Computed values

| Formula | Space group | System | Method | Remark | Result | experiment |
|---|---|---|---|---|---|---|
| Mg₄Pt₂InAl | P6̄m2 | Cd_{In}, 1/4 substitution | PBEsol | - | substitution energy 0.5 eV | - |
| La2LuScO6 | P-6m2 | (11-20) surface, 5.6 Å film | HSE06 | - | VBM depth below vacuum 5.1 eV | - |
| boron monoselenide | R3m | 2D form, number of layers: 1 | MACE-MPA-0+D3(BJ) (machine-learned potential) | - | E_form -0.2 eV/atom | - |
| LiBiF₄ | I4₁/a | (001) surface, film thickness 5.6 Å | PBEsol | - | calculated bandgap energy 4.4 eV | - |
| LiH2OCl | Pmma | N substituting for O, 1 in 8 | r2SCAN+rVV10 | - | calculated largest Eg near the Fermi energy 3.517 eV; calculated energy separation between the highest filled and lowest empty states 2.476 eV | - |
| Ca₅Ag | C2/m | (100) surface, film thickness 12.1 Å | HSE06 | doubtful: it includes the strain energy of another functional's geometry | surface energy γ 0.5 J m⁻² | - |
| Sc₅Bi₄Te | I4/m | V_{Bi} (q = 0), 30-atom cell, chemical potentials of the pure elements | r2SCAN | - | formation enthalpy 3.2 eV | - |
| Ag₃BrI₂ | Imm2 | (010) surface, film thickness 13.5 Å | PBEsol | - | EA 4.3 eV | - |
| CdAlSbSe | R3m | (11-20) surface, 19.5 Å film | r2SCAN+D4 | - | VBM depth below vacuum 5.3 eV | - |
| hP12-WB2 | P63/mmc | Sn substituting for W, 1 in 16 | r2SCAN | - | unit-cell parameter a 3.008 Å; cell parameter along the c axis 14.17 Å; average nearest-neighbor distance at the 10-coordinate dopant site 2.487 Å; relative variation of the volume per atom 1.290 % | - |
| Mg2Zn2S3Te | Cm | (010) surface, 6.0 Å film | PET-MAD-S 1.6 (machine-learned potential) | - | surface energy γ 0.5 J m⁻² | - |
| Ta₅Ga₃ | - | (100)-oriented film, roughly 10 Å in thickness, outermost Ga sites occupied by Ge | HSE06 | - | workfunction 4.4 eV | - |
| TiCo2Al2 | - | (100) film, about 11 Å thick, with Ge for the outermost Al | PBEsol | - | nearest-neighbor distance averaged over all atoms 2.418 Å; vertical distance between the top and bottom atoms 10.11 Å; substituent–host NN distance in the slab 2.439 Å | - |
| nickel dioxide | - | S_{O} in a sheet, 1/24 substitution | HISS | doubtful | VBM depth below vacuum 9.7 eV | - |
| Ni3Ge | P63/mmc | neutral Ge-on-Ni antisite, 24-atom cell, Ni-rich | HSE06 | doubtful: it includes the strain energy of another functional's geometry | formation enthalpy 0.9 eV | - |
| NiAg₂Cu₅ | Pmmm | Li_{Cu} (next to 2 Ag and 10 Cu), 1/20 substitution | HSE06 | - | DOS near EF (about ±0.4 eV) 0.263 states/eV per atom | - |
| KPbP | P6₃mc | - | r2SCAN | - | calculated largest Eg near the Fermi energy 0.733 eV; calculated energy separation between the highest filled and lowest empty states 0.733 eV | - |
| Ta₁₆V₂N₉ | C2/m | intermediate pair configuration | optB88-vdW | doubtful: it includes the strain energy of another functional's geometry | energy of the pair relative to the two isolated defects -0.017 eV | - |
| KYO₂ | P6₃/mmc | (112̄0) surface, film thickness 3.4 Å | PBEsol | - | calculated minimum vertical band gap 2.529 eV | - |
| VHf₃NbC₅ | Imm2 | - | PBEsol | - | DOS near EF (about ±0.2 eV) 0.316 states/eV per atom; G_Hill 198.1 GPa; polycrystalline Young's modulus (Hill) 477.5 GPa; VRH Poisson's ratio 0.205; polycrystalline longitudinal elastic wave velocity vl 7.012 km s⁻¹; polycrystalline transverse sound velocity 4.269 km s⁻¹ | - |
| Sr₂GaNbO₆ | I4/m | (100) surface, film thickness 5.5 Å | r2SCAN | - | nearest-neighbor distance averaged over all atoms 1.986 Å; slab thickness between the outermost nuclei 4.971 Å; min. internuclear distance 1.809 Å | - |
| Y4SiAs2Se | I-4m2 | (100) surface, 14.3 Å film | HSE06 | - | DOS near EF (about ±0.2 eV) 0.085 states/eV per atom | - |
| KRhTe₂ | R3m | (112̄0) surface, film thickness 6.1 Å | r2SCAN | - | surface energy γ 0.5 J m⁻² | - |
| KClF₆ | R3̄ | (112̄0) surface, film thickness 3.7 Å | HSE06 | doubtful | surface energy γ 0.1 J m⁻² | - |
| VPt₄ | I4/m | (101) surface, film thickness 9.8 Å | HSE06 | - | calculated bandgap energy 0.0 eV | - |
| In2Ge2O7 | Fd-3m | Pt substituting for In, 1 in 8 | HSE06 | - | substitution energy 4.1 eV | - |
| calcium selenite | P2₁/c | P_{O} (site 2 of 3), 1/24 substitution | SOGGA | - | cell spin magnetic moment 1 Bohr magnetons; highest spin magnetic moment among all atomic sites 0.329 Bohr magnetons | - |
| BaWN₃ | C2/m | (010) surface, film thickness 7.7 Å | PBEsol | - | EA 2.0 eV | - |
| Zr5Ru | C2/m | Ti substituting for Zr (13-fold site), 1 in 30 | PBEsol | - | substitution energy 0.2 eV | - |
| BaMg2P2 | I4/mmm | neutral Mg vacancy, 45-atom cell | r2SCAN+SOC | - | calculated largest Eg near the Fermi energy 1.144 eV; calculated energy separation between the highest filled and lowest empty states 0.000 eV | - |
| TiGaF₆ | R3̄ | Sn_{Ti}, 1/4 substitution | TM | doubtful: it includes the strain energy of another functional's geometry | substitution energy 3.3 eV | - |
| Li₂HfTeO₆ | R3 | S_{O} (4-fold site), 1/24 substitution | B1WC | - | calculated largest Eg near the Fermi energy 3.402 eV; calculated energy separation between the highest filled and lowest empty states 3.402 eV | undoped Li2HfTeO6 (R3): band gap 3.98 eV (powder) |